Simulation summary

[HSE06@PBE] Na2BrF (110) surface (space group P4/mmm), film thickness 5.6 Å: calculated energy gap = 6.17 eV
[DFT (LDA)] indium(III) phosphide (110) surface, film thickness 8.4 Å: ionisation energy = 5.27 eV; vs measured: ionisation energy 5.69 eV (zincblende, (110) face, 300 K, photoemission)
[DFT-PBE] ullmannite-type NiSbSe, neutral missing antimony atom, 24-atom supercell, referenced to the pure elements (remark: doubtful: it includes the strain energy of another functional's geometry): energy of formation = 1.25 eV
[GFN1-xTB (tight binding)] Si6Ge5C (space group P1) (remark: doubtful: the cell and its end members may not have kept one structure): ΔE_mix vs. Cmc21 SiGe and Cmc21 SiC = -17.14 meV atom⁻¹
[PBE+D3] strontium disilicide (space group P4_332): calculated energy gap = 0.00 eV; vs measured: band gap 0.04 eV (SrSi2 type, thermal gap from carrier density at 180-300 K, Hall carrier density)
[PET-MAD-S 1.6 (machine-learned potential)] epsilon-cobalt monosilicide, neutral missing cobalt atom, in the silicon-rich limit, using a cell of 32 atoms: energy of formation = 0.28 eV
[DFT-PBE] palladium (111) surface, film thickness 4.5 Å: surface energy γ = 1.35 J m-2; vs measured: Pd (fcc, Fm-3m): mean surface energy 2.1 J/m²
[DFT-r2SCAN] diiron arsenide (001) surface (space group P4/nmm), film thickness 5.8 Å: DOS near EF (about ±0.2 eV) = 0.872 states/eV per atom, near-EF spin polarization = -44.14 %, maximum atom-resolved spin moment = 2.734 μ_B
[DFT-PBEsol] indium disilicate (110) surface (space group C2/m), film thickness 10.4 Å: mean nearest-neighbour distance = 1.724 Å, film thickness measured between the outermost atomic centers = 9.511 Å, shortest interatomic distance = 1.623 Å
[DFT-PBEsol] TiNbO4 (100) surface (space group Cmmm), film thickness 13.2 Å: mean nearest-neighbour distance = 1.907 Å, film thickness measured between the outermost atomic centers = 12.79 Å, shortest interatomic distance = 1.810 Å
[DFT-PBE] C54 titanium disilicide: ΔEf = -0.56 eV atom⁻¹; vs measured: formation enthalpy -160 kJ/mol (mass spectrometry)
[DFT-PBE] LaSbTe (space group P4/nmm), (100) surface, 11.1 Å film: surface energy γ = 0.78 J m-2